Simulation summary

ScNa3As2Se6 (space group C2/m) was studied in HSE06, where its calculated band-gap energy equals 2.05 eV. NbGd3O7 (space group Pc) was studied in HSE06, where its calculated band-gap energy equals 4.46 eV. NaTl2PSe4 (space group I-42m) was studied in r²SCAN+rVV10, where its calculated band-gap energy equals 1.28 eV. GaN5O14 (space group C2) was studied in HSE06, where its calculated band-gap energy equals 3.72 eV. Mo2Ac5O12 (space group C2/m) was studied in HSE06, where its calculated band-gap energy equals 0.19 eV. Within HSE06, ZnK2Rb2Sb2 (space group R-3m) is found to have a calculated band-gap energy of 1.44 eV. Within r2SCAN, Cr2Li14N8H (space group P-3) is found to have a calculated band-gap energy of 0.00 eV. Within HSE06, PdPbCs2Cl6 (space group Fm-3m) is found to have a calculated band-gap energy of 1.55 eV. SrFeCuAs2 (space group I-4m2) was studied in HSE06, where its calculated band-gap energy equals 0.00 eV. double perovskite TaYSr2O6 was studied in HSE06, where its calculated band-gap energy equals 5.50 eV. Experimentally, it has an optical gap of 4.7 eV (at room temperature, from the onset of optical absorption). half-Heusler RuTaSb was studied in HSE06, where its calculated band-gap energy equals 1.30 eV. Mg3NiO4 (space group Cmmm) was studied in HSE06, where its calculated band-gap energy equals 5.27 eV. NaCo2(SO3)2(OH)·H2O (space group P-1) was studied in HSE06, where its calculated band-gap energy equals 4.49 eV. SnPb3Se4 (space group P4/mmm) was studied in HSE06, where its calculated band-gap energy equals 0.14 eV. K6U5O23As2 (space group P21/c) was studied in HSE06, where its calculated band-gap energy equals 3.81 eV. Within r2SCAN, Ag4Mg3La (space group R-3m) is found to have a calculated band-gap energy of 0.00 eV. RuO2 (space group P21/c) was studied in HSE06, where its calculated band-gap energy equals 0.93 eV. Measurements on RuO2 (phase not stated) find a band gap of 0 eV (metallic, no gap). Within r2SCAN, TaSrO2N (space group Ima2) is found to have a calculated band-gap energy of 1.27 eV. In experiments on TaSrO2N (I4/mcm), the optical gap is 2.1 eV (powder, diffuse reflectance onset). Within HSE06, MoV2O8 (space group Cmm2) is found to have a calculated band-gap energy of 2.12 eV. AuZnCsS2 (space group Cmme) was studied in HSE06, where its calculated band-gap energy equals 2.73 eV. Within HSE06, PdBa2Se (space group Cmcm) is found to have a calculated band-gap energy of 0.00 eV. Within HSE06, Cu2MnS3 (space group Cmc21) is found to have a calculated band-gap energy of 0.00 eV. Within HSE06, Cu2NdLaO2S2 (space group P4mm) (remark: 4f levels left out) is found to have a calculated band-gap energy of 2.87 eV. Within r2SCAN, KLiSnF4 (space group P21/m) is found to have a calculated band-gap energy of 3.31 eV.